First-principles data

- trigonal IrScBaO<sub>6</sub> in P312: revTPSS theoretical electronic band gap 0.0 eV
- C26H18N4Ni in Cmc21, at 1 GPa: r2SCAN+rVV10 atomic volume 9 Å3/atom; vs lab value: C26H18N4Ni (Cmc21) at ambient pressure: volume 9.38 Å³/atom (150 K, diffraction)
- Mg3Y4Co2 in P2/m, -1.5% uniaxial strain along [100]: DFT-LDA electronic DOS in a window of about ±0.2 eV centered on the Fermi energy 0.891 states/eV per atom
- Rb2VF4 in I4/mmm, spins up-up-down: DFT-LDA net magnetic moment μ 0.1 μB/atom